First-principles data

BEEF-vdW predicts that triclinic ordered Ga2SeTe0.5S1.5 [#1] has a mh* (harmonic average over directions) of 0.885 m_e and an excess enthalpy over a mechanical mixture of Imm2 Ga2SeTe2 and Imm2 Ga2SeS2 of 20.84 meV/atom.
LDA predicts that tetragonal AgNiIr10 [#139] has an electronic DOS in a window of about ±0.4 eV centered on the Fermi energy of 1.062 states/eV per atom.
HSE06 predicts that monoclinic TaLi3O4 [#12] ((001) biaxial strain, ε = -2%) has a calculated band gap of 3.60 eV. Experimentally, unstrained TaLi3O4 (alloy, Fm-3m) has a band gap of 4.65 eV.
r2SCAN gives cubic GaCoMn2 [#216] ((001) biaxial strain, ε = +1.2%) an atomic volume of 12.8 Å³/atom.
r2SCAN predicts that RbMgCl3 [Pm-3m] (+1% biaxial strain in the (110) plane, other dimensions held) (remark: without LO-TO splitting) has a highest Γ-point phonon frequency of 256 1/cm.
rev-vdW-DF2 gives orthorhombic Co2YLaGe2Si4 [#38] an electronic DOS in a window of about ±0.2 eV centered on the Fermi energy of 0.330 states/eV per atom.
r2SCAN predicts that tetragonal NiFeZrSi2 [#119] has a heat of formation of -0.66 eV atom⁻¹.
PBEsol predicts that MgCd4O5 [I-4] (-2.25% uniaxial strain along [001]) has a lowest zone-centre optic mode frequency (negative when imaginary) of 77.44 1/cm.
PBEsol gives tetragonal GaNi6As [#123] an elastic stiffness coefficient c33 of 298.4 GPa, an elastic stiffness coefficient c44 of 112.7 GPa, a Poisson's ratio (Voigt–Reuss–Hill average) of 0.315, an isotropic aggregate VP of 5.955 km s⁻¹, a shear sound speed (polycrystalline) of 3.098 km s⁻¹ and a Debye temperature from elastic wave velocities of 464.2 K.
rVV10 gives monoclinic Po3TeSe8 [#5] a heat of formation of -0.04 eV atom⁻¹.
SevenNet-l3i5 (machine-learned potential) predicts that Ga2Al3P3N2 [R3m] has a G_VRH of 40.47 GPa, a Young's modulus (Voigt–Reuss–Hill average) of 105.8 GPa, an elastic stiffness coefficient c11 of 136.4 GPa, an elastic stiffness coefficient c12 of 63.30 GPa, an elastic stiffness coefficient c13 of 56.89 GPa and an elastic stiffness coefficient c33 of 210.0 GPa.
LDA gives orthorhombic GaMo [#63] (remark: doubtful: it includes the strain energy of another functional's geometry) a heat of formation of 0.02 eV atom⁻¹.